Simulation summary

DFT (r2SCAN) gives tetragonal SrInAlTe4 (P4/nbm) a volume of 35.8 Å³/atom. r²SCAN+SOC predicts that monoclinic ScPd6Ga2 (C2/m) (remark: doubtful: it includes the strain energy of another functional's geometry) has an energy of formation of -0.68 eV/atom. r²SCAN+D3(BJ) predicts that cubic SrAgBi(110) (F-43m) (10.0 Å film) has a surface energy of 0.73 J/m2. DFT (r2SCAN) gives a neutral platinum antisite on the indium site (Pt_In) in cubic ZrPtPdIn (F-43m) (32-atom cell, from the pure elements) a defect formation energy of 0.14 eV. DFT (PBEsol) gives monoclinic La5Ag4(010) (C2/m) (6.0 Å film) a density of states within about 0.2 eV of the Fermi level of 1.242 states/eV per atom. hybrid DFT (HSE06) predicts that a niobium atom occupying a germanium lattice site (Nb_Ge) in orthorhombic Fr2GeP2 (Ibam) (25% Nb) has a lattice constant a of 7.843 Å, a lattice constant b of 14.63 Å, a lattice constant c of 6.416 Å, a mean distance from the doped site to its 4 nearest neighbours of 2.428 Å and a change in volume per atom of 0.863 %. DFT (r2SCAN) gives rhombohedral Ba3UAgS6 (R-3c) (remark: doubtful) a theoretical widest gap near the Fermi level of 1.375 eV. DFT (r2SCAN) gives In substituting for Au in Ca2PtAu (P4/mmm) (1 in 8) a substitution energy of 0.83 eV. SevenNet-0 (machine-learned potential) gives F substituting for O in BaSrHfNbO6 (F-43m) (1 in 24) a substitution energy of 0.79 eV. DFT (PBEsol) predicts that a neutral Li vacancy in Li3TaO4 (I-43m) (32-atom cell) has a theoretical widest gap near the Fermi level of 4.194 eV and a theoretical gap between filled and empty levels of 0.000 eV. When undoped Li3TaO4 (alloy, Fm-3m) is measured, the band gap is 4.65 eV. MACE-MPA-0 (machine-learned potential) gives tetragonal ZrNb5Au2 (P-4m2) an energy of formation of -0.12 eV/atom. rev-vdW-DF2 predicts that monoclinic MnAsS4 (C2/m) has a net moment of 0.34 μB/atom. DFT (r2SCAN) predicts that a neutral indium antisite on the calcium site (In_Ca) in tetragonal Ca2Cu3InGa4 (P-4m2) (30-atom cell) has a mean outward shift of the defect site's first shell of neighbours of 0.007 Å and a largest shift of a host atom of 0.067 Å. DFT (PBEsol) gives monoclinic MgCoGa2(010) (P21/c) (10.7 Å film) a surface energy of 1.64 J/m2. optB86b-vdW gives a (001)-oriented film of TiGe (about 9 Å thick) a work function of 4.11 eV. DFT (PBEsol) gives trigonal V4Au2CN(10-10) (P-3m1) (10.1 Å film) a surface energy of 2.73 J/m2. rVV10 predicts that a 2D sheet of monoclinic Hf2TaSe6 (C2/m) (1 layer) has a cleavage energy of 0.38 J/m2. hybrid DFT (HSE06) predicts that monoclinic CsH2N(010) (P21/m) (10.4 Å film) has an electron affinity of 0.89 eV. r²SCAN+D3(BJ)-ATM predicts that the (10-11) surface of V4C3 (R-3m) (12.5 Å film) has a work function of 4.77 eV. DFT (r2SCAN) predicts that trigonal Pb7Sn2 (P-31m) has an energy of formation of 0.04 eV/atom. DFT (PBEsol) gives a neutral Co vacancy in GdCo2Ge2 (I4/mmm) (30-atom cell) a density of states within about 0.4 eV of the Fermi level of 0.718 states/eV per atom, a net spin moment of the cell of 0.000 μB and a largest spin moment on one atom of 7.021 μB. DFT (LDA) predicts that β-RbCO2(010) (11.3 Å film) (remark: doubtful: it includes the strain energy of another functional's geometry) has a surface energy of 1.51 J/m2. DFT (r2SCAN) predicts that hexagonal LaYO3 (P-6m2) has a volume of 20.6 Å³/atom. WC gives a zinc atom occupying a copper lattice site (Zn_Cu) in trigonal LaCuCdAs2 (P3m1) (1 in 6) (remark: doubtful: it includes the strain energy of another functional's geometry) a substitution energy of 0.12 eV. DFT (r2SCAN) gives an aluminum atom occupying a manganese lattice site (Al_Mn) (site 2 of 2) in alpha-MnMoO4 (25% Al) (remark: not the ground state) a lattice constant a of 10.10 Å, a lattice constant b of 9.422 Å, a lattice constant c of 7.092 Å, a mean distance from the doped site to its 6 nearest neighbours of 1.944 Å and a change in volume per atom of -5.165 %. hybrid DFT (HSE06) predicts that the (11-20) surface of KInSbH (R3m) (11.3 Å film) has a theoretical band gap of 1.78 eV. vdW-DF predicts that monoclinic Ba3Sr(100) (C2/m) (15.3 Å film) (remark: doubtful: it includes the strain energy of another functional's geometry) has a surface energy of 0.49 J/m2. hybrid DFT (HSE06) predicts that a neutral barium antisite on the aluminum site (Ba_Al) in cubic BaMnAl3 (Pm-3m) (40-atom cell, from the pure elements) (remark: doubtful: it includes the strain energy of another functional's geometry) has a defect formation energy of 2.80 eV. HISS gives triclinic In6GaNAs6 (P1) a theoretical gap between filled and empty levels of 0.025 eV. DD-PBE0 gives a neutral gallium antisite on the aluminum site (Ga_Al) (site 3 of 3) in rhombohedral InGa3Al3N7 (R3m) (42-atom cell) a theoretical widest gap near the Fermi level of 2.520 eV and a theoretical gap between filled and empty levels of 2.520 eV. PET-OMAD-S+D3(BJ) (machine-learned potential) gives I substituting for S (next to 4 Zn) in MgZn5S3Te3 (P3m1) (1 in 9) a substitution energy of 0.74 eV. r²SCAN+rVV10 gives monoclinic GaAl3N4 (P21) a theoretical widest gap near the Fermi level of 4.167 eV and a theoretical gap between filled and empty levels of 4.167 eV. Experimentally, Al0.75Ga0.25N (alloy, wurtzite, P63mc) has a band gap of 5.25 eV (film, 300 K, deep-UV photoluminescence).